Ba2As2O7 (barium pyroarsenate) (C2/m, No. 12) | HSE06 hybrid DFT | computed lowest direct band-gap energy E_dir 5.630 eV
Co2Rh (Fd-3m, No. 227) | MACE-MPA-0 (machine-learned potential) | polycrystalline longitudinal elastic wave velocity vl 5.953 km/s | transverse acoustic velocity vT in polycrystalline form 3.044 km/s | elastic-constant Debye temperature TD 440.7 K
Fe2Np (Fd-3m, No. 227) | PET-OMat-S (machine-learned potential) | mean atomic volume 13.6 Å^3/atom [experiment: volume = 15.19 Å³/atom (diffraction)]
rutile magnesium difluoride, biaxial ε∥ = +1%, (110) plane | DFT (PBEsol) | mean atomic volume 11.2 Å^3/atom [experiment: unstrained MgF2 (P42/mnm): volume = 10.73 Å³/atom (diffraction)]
β-silver aluminium oxide | DFT-LDA | computed band gap 0.75 eV [experiment: band gap = 2.8 eV (powder)]
NiScSb (F-43m, No. 216), same cell size and shape as LuNiSb | DFT (PBEsol) | bulk modulus B 82 GPa
Al3In3Sb2As4 (P3m1, No. 156) | MACE-MPA-0 (machine-learned potential) | bulk modulus B 54 GPa
corundum-type divanadium trioxide (R-3c, No. 167) | r2SCAN meta-GGA (remark: doubtful: two programs disagree under PBEsol) | power reflection coefficient at 589 nm 12.47 % | refractive index at a wavelength of 589 nm 1.795 | extinction coefficient k at 589 nm 0.625 | extinction coefficient k at 193 nm 1.095